Computed values

Ti₂S in P3̄m1, #164 by DFT-PBEsol => phonon-limited resistivity at 300 K 46 μΩ cm; vs experiment: Ti2S (Pnnm): resistivity 300 μΩ cm (293 K)
CdTe in Pmmn by PET-OMat-S (machine-learned potential) => mean lattice thermal conductivity at 300 K 1.290 W/(m K), mean lattice thermal conductivity at 300 K with a single isotope of each element 1.298 W/(m K); vs experiment: CdTe (F-43m): thermal conductivity 0.06 W/(cm K) (300 K)
InAl₂N₃ in I4̄m2, #119, +3% uniaxial strain along [110], other dimensions held by PET-MAD-S 1.6 (machine-learned potential) => energy relative to the unstrained cell 8.659 meV/atom, uniaxial stress, positive in tension 7.697 GPa
VTiCN in R3m, #160, at 5 GPa by DFT-HSE06 (remark: without LO-TO splitting) => highest zone-center phonon frequency 751 cm-1
Mg2HgZn2S5 in R3m, on the lattice of Mg2HgZn2Se5 by DFT-r2SCAN => lowest optical phonon at the zone centre (negative if imaginary) 29.72 cm⁻¹
Mo4Cu in I4/m by HISS => theoretical band gap 0.0 eV
WPdPt in Cmcm, #63, +3.6% biaxial strain in the (100) plane by EAM (force field) (remark: without LO-TO splitting) => highest zone-center phonon frequency 144 cm-1
Mg₄SbPN₆ in Cm, #8 by optPBE-vdW => hole mass (harmonic mean over directions) 1.471 m_e
W₃MoS₃Se₅ in P3m1, #156, at 4.5 GPa by r2SCAN+D3(BJ) => lattice constant a 3.207 Å, lattice constant c 24.45 Å, density 8.678 g/cm³, mean distance to the nearest neighbour 2.452 Å, shortest distance from W to its first shell of neighbours 2.400 Å, longest distance from W to its first shell of neighbours 2.511 Å
MgZn₃Se₂Te₂ in P3m1, #156, at 8 GPa by DFT-HSE06 => lowest optical phonon at the zone centre (negative if imaginary) 12.99 cm⁻¹
Ni₄TeS₃ in Pm, #6, +1.5% uniaxial strain along [100], other dimensions held by r2SCAN+rVV10 => density of states within about 0.2 eV of the Fermi level 0.711 states/eV per atom, energy relative to the unstrained cell 1.452 meV/atom, uniaxial stress, positive in tension 1.677 GPa
Au₂SnBr₆ in R3̄, #148, at 4 GPa by HSE06+D3 => lowest optical phonon at the zone centre (negative if imaginary) 36.61 cm⁻¹
PtPd in P-6m2 by DFT-PBEsol => elastic Debye temperature 256.4 K
BaYAgS3 in Cmcm by DFT-r2SCAN (remark: without LO-TO splitting) => highest zone-center phonon frequency 289 cm-1
CdCo₂P₂ in I4/mmm, #139, -0.75% biaxial strain in the (100) plane by DFT-HSE06 => theoretical band gap 0.0 eV
RbAgInF₆ in C2, #5 by DFT (LDA) (remark: doubtful: the average over energy may be far from the value at the Fermi level itself, and can even change the other way) => density of states within about 0.2 eV of the Fermi level 0.767 states/eV per atom
ZrAu₄ in I4/m, #87 by DFT (LDA) => density of states within about 0.4 eV of the Fermi level 0.432 states/eV per atom
TaRhPt in P6₃/mmc, #194 by DFT-r2SCAN => lowest optical phonon at the zone centre (negative if imaginary) 60.94 cm⁻¹
YbHgSn in P6₃mc, #186, -1% biaxial strain in the (0001) plane by MACE-MPA-0 (machine-learned potential) => lowest optical phonon at the zone centre (negative if imaginary) 60.03 cm⁻¹
NiPt₃Al₈ in Pm3̄m, #221 by DFT-r2SCAN => formation energy -0.8 eV/atom
Sc₄Rh₄TeS₃ in P4̄3m, #215 by PET-OMat-S (machine-learned potential) => formation energy -1.0 eV/atom
Y₆N₃S₂O in C2/m, #12 by r2SCAN+rVV10 => volume 16 Å³/atom
InAlP₂ in P4̄m2, #115, at 1.5 GPa by SevenNet-0 (machine-learned potential) => volume 23 Å³/atom
ZrV₂S₂Se₄ in C2, #5 by rev-vdW-DF2 => density of states within about 0.2 eV of the Fermi level 0.532 states/eV per atom, spin polarisation near the Fermi level 75.87 %, largest spin moment on one atom 1.150 μB
alpha-quartz SiO₂, -2% biaxial strain in the (0001) plane by non-SCC DFTB (tight binding) => volume 12 Å³/atom; vs experiment: unstrained SiO2 (P3221): volume 12.55 Å³/atom (diffraction)
MgMoIr₂ in P4/mmm, #123 by HSE12s => theoretical band gap 0.0 eV
CaAlAsO in P63mc by DFT-r2SCAN => lowest optical phonon at the zone centre (negative if imaginary) 77.79 cm⁻¹, mean lattice thermal conductivity at 300 K 9.629 W/(m K), lattice thermal conductivity across the c axis at 300 K 11.02 W/(m K), lattice thermal conductivity along the c axis at 300 K 6.855 W/(m K), mean lattice thermal conductivity at 300 K with a single isotope of each element 9.699 W/(m K)
NiSnF₆ in R3̄, #148 by r2SCAN-L => theoretical band gap 2.5 eV
WNbC₂ in R3m, #160 by PBEsol+SOC (remark: doubtful: it includes the strain energy of another functional's geometry) => formation energy -0.2 eV/atom
Zr₂ZnN in R3̄m, #166 by DFT-r2SCAN => resistivity times mean free path, ρλ (in the basal plane) 13.83 10⁻¹⁶ Ω m², resistivity times mean free path, ρλ (along c) 21.12 10⁻¹⁶ Ω m²
Ba₂FeAgO₆ in Fm3̄m, #225 by DFT-r2SCAN (remark: not the ground state) => density of states within about 0.2 eV of the Fermi level 0.498 states/eV per atom, spin polarisation near the Fermi level -51.88 %, shear modulus (Hill average) 62.50 GPa, Young's modulus (Hill average) 160.0 GPa, largest spin moment on one atom 2.621 μB, Poisson's ratio (Hill average) 0.280
Ra₂ScBiO₆ in Fm3̄m, #225 by PET-MAD-S 1.6 (machine-learned potential) => bulk modulus 122 GPa